Pt<sub>2</sub>NiAl<sub>3</sub> intermetallic (P4/mmm, #123)
functional: PET-OMat-S (machine-learned potential)
energy of formation: -0.84 eV/atom

ordered NbTiRuAl<sub>0.75</sub>Ga<sub>0.25</sub> (P-43m, #215)
functional: optB88-vdW
remark: doubtful: it includes the strain energy of another functional's geometry
energy of formation: -0.35 eV/atom

C<sub>14</sub>H<sub>14</sub>N<sub>4</sub>O<sub>6</sub> (P-1, #2), -2.4% uniaxial strain along [010]
functional: HSE06+D3
calculated smallest direct gap: 3.651 eV
energy relative to the unstrained cell: 0.272 meV/atom
uniaxial stress, positive in tension: -0.361 GPa

CsCaP (P4/nmm)
functional: r2SCAN+D4
mean electron mass: 0.55 m_e

Cs<sub>2</sub>SiF<sub>6</sub> (Fm-3m, #225)
functional: PET-OMat-S (machine-learned potential)
volume: 20.6 Å³/atom
experiment: volume = 19.52 Å³/atom (diffraction)

FeIn<sub>4</sub> intermetallic (Im-3m, #229)
functional: LDA
density of states within about 0.2 eV of the Fermi level: 0.892 states/eV per atom

calcium manganese oxide (CaMn<sub>2</sub>O<sub>5</sub>) (Pmmn, #59), +3% uniaxial strain along [001], other dimensions held
functional: r²SCAN
mean distance to the nearest neighbour: 1.890 Å
shortest distance from O to its first shell of neighbours: 1.749 Å
longest distance from O to its first shell of neighbours: 1.929 Å

ordered Ta<sub>2.5</sub>Nb<sub>2.5</sub>Mn (Pmm2, #25), Pmm2 order with 52% unlike pairs
functional: r²SCAN
density of states within about 0.4 eV of the Fermi level: 0.971 states/eV per atom
energy relative to the Pmmm order: 5.830 meV/atom

MnIrPt<sub>6</sub> intermetallic (I4/mmm, #139)
functional: v2-sregTM
density of states within about 0.4 eV of the Fermi level: 1.020 states/eV per atom
largest spin moment on one atom: 3.945 μB

IrLu<sub>6</sub>TeSe (P-62c, #190)
functional: r²SCAN
density of states within about 0.4 eV of the Fermi level: 0.793 states/eV per atom

potassium titanium oxide (K<sub>2</sub>Ti<sub>2</sub>O<sub>5</sub>) (C2/m, #12)
functional: B3LYP
calculated band gap: 5.23 eV

W<sub>3</sub>NbS<sub>7</sub>Se (P3m1, #156), +0.75% biaxial strain in the (0001) plane
functional: r2SCAN+D3(BJ)
lattice constant a: 3.251 Å
lattice constant c: 24.65 Å
density: 6.976 g/cm³
mean distance to the nearest neighbour: 2.437 Å
shortest distance from S to its first shell of neighbours: 2.412 Å
longest distance from S to its first shell of neighbours: 2.452 Å

Bi2TeO6 (Cmce)
functional: N12-SX
calculated band gap: 2.96 eV

Sr4Pd2Au (R3m), R3m order with 75% unlike pairs
functional: PET-OMat-S (machine-learned potential)
bulk modulus: 31 GPa

Co<sub>2</sub>Ag<sub>2</sub>Cu<sub>3</sub> intermetallic (I4mm, #107)
functional: r²SCAN
volume: 13.2 Å³/atom

Pd2AgSn (P4/mmm)
functional: r²SCAN
lattice constant a: 3.999 Å
lattice constant c: 8.444 Å
density: 10.81 g/cm³
mean distance to the nearest neighbour: 2.802 Å

TiMn<sub>2</sub>Fe<sub>5</sub> intermetallic (I4/mmm, #139), at 10 GPa
functional: PBEsol
remark: doubtful
lattice constant a: 3.431 Å
lattice constant c: 14.18 Å
density: 8.697 g/cm³
mean distance to the nearest neighbour: 2.371 Å
shortest distance from Ti to its first shell of neighbours: 2.426 Å
longest distance from Ti to its first shell of neighbours: 2.549 Å

molybdenum aluminum oxide (MoAlO<sub>2</sub>) (R-3m, #166)
functional: PET-MAD-S 1.6 (machine-learned potential)
remark: without LO-TO splitting
top optical phonon: 713 cm-1

potassium indium bromide (KInBr<sub>3</sub>) (R-3, #148)
functional: r²SCAN
hole mass (harmonic mean over directions): 1.255 m_e
shear modulus (Hill average): 4.87 GPa
Young's modulus (Hill average): 13.27 GPa
elastic constant C11: 26.66 GPa
elastic constant C12: 15.15 GPa

powellite (MoCaO<sub>4</sub>)
functional: HSE06@PBE
calculated band gap: 5.22 eV
experiment: band gap = 3.79 eV (tetragonal scheelite, powder, UV-vis diffuse reflectance)

ordered Sn<sub>0.25</sub>Ge<sub>0.75</sub>Se<sub>0.5</sub>Te<sub>0.5</sub> (R3m, #160), -0.75% uniaxial strain along [1-100]
functional: r2SCAN+rVV10
volume: 26.1 Å³/atom

barium iridium oxide (Ba<sub>2</sub>Ir<sub>3</sub>O<sub>8</sub>) (C2/m, #12), +1.2% biaxial strain in the (001) plane
functional: PBEsol
volume: 15.1 Å³/atom

PdAu3Sb6 (P3m1)
functional: rVV10
density of states within about 0.2 eV of the Fermi level: 0.552 states/eV per atom

β-GaN, +1.6% uniaxial strain along [110], other dimensions held
functional: HSE06
mean distance to the nearest neighbour: 1.953 Å
shortest distance from N to its first shell of neighbours: 1.953 Å
longest distance from N to its first shell of neighbours: 1.963 Å